First-principles data

Task: estimate the HSE06 hybrid DFT result for monoclinic lithium zirconium oxide.
Answer: calculated minimum direct band gap 5.60 eV, calculated E_g (with SOC) 5.60 eV, ρ_calc 4.20 g/cm^3 and E_hull (compound itself excluded from the hull) 9 meV atom⁻¹
Measurements on it find a smallest direct gap of 5.5 eV (powder, UV-vis diffuse reflectance) and a density of 4150 kg/m³ (298 K, theoretical density).

Q: What does r2SCAN+rVV10 give for K2AuAsS4 (P21/m)?
A: The net spin moment is 0.00 Bohr magnetons per atom.

Task: estimate the r2SCANh result for Y7V8SbO32 (I-4, No. 82).
Answer: net spin moment 0.00 Bohr magnetons per atom

Q: What does r2SCAN+rVV10 give for a (20-23)-oriented ScTi surface (P-6m2, No. 187)?
A: The surface energy σ is 1.63 J/m2.

Q: What does r2SCAN meta-GGA give for dipotassium peroxide (K2O2) (Cmce, No. 64)?
A: The formation enthalpy is -1.19 eV/atom.
In the lab, K2O2 (Cmce) shows a formation enthalpy of -495.8 kJ/mol (298 K).

Q: What does HSE06 hybrid DFT give for Ca2CeO4 (Pbam)?
A: The V/N is 14.4 Å³/atom.

Q: What does r2SCAN meta-GGA give for Mg at infinite dilution in MgTi16Fe15 (Fm-3m, No. 225) (remark: with the Mg on Ti)?
A: The dissolution energy of the dopant is 1.13 eV, the enthalpy of solution of the dopant at saturation is 1.13 eV, the dopant relaxation volume is 0.5 Å³ and the solute-vacancy binding energy is -0.10 eV.

Task: estimate the r2SCAN+rVV10 result for Bi5S7 (C2/m, No. 12).
Answer: net spin moment 0.00 Bohr magnetons per atom

Task: estimate the r2SCAN meta-GGA result for uranium tetraaluminide (UAl4) (Imma, No. 74).
Answer: G 63 GPa and modulus of elasticity 151 GPa

Task: estimate the r2SCAN+rVV10 result for potassium tetraperoxotantalate(V) (K3Ta(O2)4) (I-42m, No. 121).
Answer: Wulff shape elongation 1, degree of flatness of the equilibrium particle shape 1.13, fractional area of the dominant set of symmetry-equivalent faces on the Wulff polyhedron 60 %, area-weighted mean surface energy from the Wulff construction 0.49 J/m2, E_f of a 5 nm nanoparticle -1.563 eV/atom and sphericity Ψ of the equilibrium particle shape 0.93

Q: What does r2SCAN meta-GGA give for Mg4V2O9 (P-3c1, No. 165)?
A: The V/N is 9.9 Å³/atom.

Q: What does an optimally tuned hybrid with spin-orbit coupling give for Ba2InO3F (P4/nmm, No. 129)?
A: The calculated electronic band gap is 4.37 eV.
Experimentally, it has a band gap of 4.28 eV (powder, diffuse reflectance).

Task: estimate the derived from HSE06, and from the study of doping limits (r2SCAN, against HSE06's band edges) result for CuGaSeS (I212121, No. 24).
Answer: energy difference between the n-type and p-type doping limits 1.41 eV

Task: estimate the the study of a defect (r2SCAN, against HSE06's band edges) result for Hg replacing Ir (Hg(Ir)) in Ir3Si5 (P21/c, No. 14).
Answer: formation energy of the defect with the Fermi level at mid-gap, under growth conditions that favour it 3.42 eV

Q: What does r2SCAN meta-GGA give for a (10-10)-oriented Zr2Co3Ga surface (P63/mmc, No. 194) (slab: large)?
A: The r2SCAN-calculated fluorine adsorption energy ΔE_F is -2.48 eV.

Task: estimate the r2SCAN meta-GGA result for a neutral Te monovacancy (V(Te)) in Y2SiTe (I41/amd, No. 141) (in the tellurium-rich limit).
Answer: formation energy 3.96 eV

Task: estimate the r2SCAN meta-GGA result for interstitial S in Y5ZrN6 (C2/m).
Answer: S-induced change in net cell magnetic moment (one atom added) 0.00 μB

Task: estimate the r2SCAN+rVV10 result for a (101)-oriented Tl2Cu2ZrTe4 surface (C2/m, No. 12).
Answer: surface energy σ 0.36 J/m2

Task: estimate the r2SCAN meta-GGA result for Sc2Cu5Ga3 (R-3m, No. 166).
Answer: formation enthalpy -0.35 eV/atom

Task: estimate the r2SCAN meta-GGA result for a (10-10)-oriented Ti3RhC2 surface (P63/mmc, No. 194).
Answer: work function Φ 4.25 eV

Task: estimate the the study of a defect (r2SCAN+rVV10, against HSE06's band edges) result for Li in an interstitial position (Li(i)) in CdSnAsP (I212121, No. 24).
Answer: formation energy of the defect with the Fermi level at mid-gap, under growth conditions that favour it 0.15 eV and energy to form the interstitial from its elemental reservoir at a mid-gap Fermi level -1.03 eV

Task: estimate the derived from HSE06, and from the study of self-trapping (r2SCAN, with the carrier's self-interaction removed), with any spin-orbit correction result for LuBi2O4Br (P4/mmm).
Answer: calculated bandgap with any SOC correction, minus the depth of the hole polaron level 1.53 eV

Task: estimate the HSE06 hybrid DFT result for RbK3Os2O6 (P-3, No. 147).
Answer: calculated electronic band gap 3.22 eV

Task: estimate the r2SCAN+rVV10 result for a (110)-oriented Ba3MgO surface (Pm-3m, No. 221).
Answer: work function Φ 2.65 eV